Calculated properties

BaH2 (Pnma)
functional: DFT-r2SCAN
volume: 18.4 Å³ per atom
experimental value: volume = 18.54 Å³/atom (diffraction)

cubic NaSbF6 (sodium hexafluoroantimonate(V)) (Fm-3m, no. 225)
functional: DFT-PBEsol
Poisson's ratio (Hill average): 0.320
longitudinal speed of sound in a polycrystal: 3.396 km/s
transverse speed of sound in a polycrystal: 1.749 km/s
elastic Debye temperature: 219.6 K

L12 Pd3Fe (Pm-3m, no. 221)
functional: DFT-PBE
density: 10.58 g/cm³
mean distance to the nearest neighbour: 2.751 Å
lattice constant a: 3.891 Å
mean distance from the Pd site to its 12 nearest neighbours: 2.751 Å
experimental value: a = 3.851 Å (cP4, L1_2 type)

orthorhombic zirconium titanium silicide ZrTi3Si4 (Pmmm, no. 47), fixed NbTi3Si4 cell
functional: DFT (LDA)
mean distance to the nearest neighbour: 2.557 Å
mean distance from the Zr site to its 12 nearest neighbours: 2.761 Å

InScZnO4 (R3m)
functional: MACE-MPA-0+D3(BJ) (machine-learned potential)
bulk modulus: 139 GPa

Ti2SeS (Imm2)
functional: PET-MAD-S 1.6 (machine-learned potential)
formation energy: -1.47 eV per atom

cubic BaSrDyNbO6 (F-43m, no. 216)
functional: SevenNet-0 (machine-learned potential)
formation energy: -3.06 eV per atom

trigonal Hf2ZrBC2 (P3m1, no. 156), +2% axial strain in the [0001] direction
functional: DFT-PBE
volume: 13.3 Å³ per atom

rhombohedral Co-Cu-Sn compound CoCu5Sn6 (R-3, no. 148), biaxial ε_∥ = +1.5%, (0001) plane
functional: AM05
density of states within about 0.4 eV of the Fermi level: 0.486 states/eV per atom

W3MoO12 (P4), -3.6% biaxial strain in the (100) plane
functional: PET-MAD-S 1.6 (machine-learned potential)
volume: 12.9 Å³ per atom

trigonal Ti2ZrCN2 (P3m1, no. 156), -2% axial strain in the [1-100] direction
functional: DFT-PBEsol
density of states within about 0.2 eV of the Fermi level: 0.364 states/eV per atom
energy relative to the unstrained cell: 5.925 meV/atom
uniaxial stress, positive in tension: -8.825 GPa

α-quartz silicon dioxide
functional: DFT-r2SCAN
static dielectric constant: 4.5
experimental value: static permittivity = 4.34 (quartz)

rhombohedral Al2TeSe (R3m, no. 160)
functional: PBE+D3(BJ)
density: 3.943 g/cm³
mean distance to the nearest neighbour: 2.549 Å
lattice constant a: 3.902 Å
lattice constant c: 24.96 Å
mean distance from the Al site to its 4 nearest neighbours: 2.565 Å

CaYScTe2Se2 (P2/m)
functional: optB88-vdW
hole mass (harmonic mean over directions): 0.290 m_e

orthorhombic tin iron germanide SnFeGe (Ima2, no. 46), opposite spins on successive (100) layers
functional: DFT-PBEsol
largest spin moment on one atom: 0.005 μB

GeTe (germanium monotelluride), 2D sheet, both in-plane lattice constants changed by +2%
functional: rSCAN
ionization energy: 4.68 eV